DFT results

ordered Zn₀.₅Cd₀.₅S₀.₅Se₀.₅ [Pm, monoclinic], +2% uniaxial strain along [010] by HSE06@PBE -> calculated band gap E_g 1.86 eV; vs measured: Zn0.5Cd0.5S0.5Se0.5 (wurtzite, P63mc): band gap = 2.45 eV (film, 300 K, optical transmission)
ordered W₀.₁₂₅Mo₀.₈₇₅N [P3m1, trigonal] by revTPSS -> volume per atom 10.0 A^3/atom
GaAlS₃ [Cc, monoclinic], -0.75% biaxial strain in the (001) plane by DFT (PBE) -> directionally averaged hole effective mass (harmonic mean) 1.399 m_e
InGa3P3As [Amm2] by DFT (PBEsol) -> E_f -0.32 eV atom⁻¹